First-principles data

Within r2SCAN+U, Li2 Ni3 O8 Sn1 in C2/m is found to have a V/N of 10.2 Å³ per atom.
Within DFT (PBE), B6 Ir1 V2 in P6̄m2 is found to have a V/N of 8.6 Å³ per atom.
Within r2SCAN+rVV10, Ag₂Te (silver telluride) in P2₁2₁2₁ (spin-restricted) is found to have a V/N of 22.7 Å³ per atom. In experiments on Ag2Te (P21/c), the volume is 22.56 Å³/atom (297 K, diffraction).
Within DFT (r2SCAN), C2 Sc1 V1 in P6̄m2 is found to have a V/N of 10.7 Å³ per atom.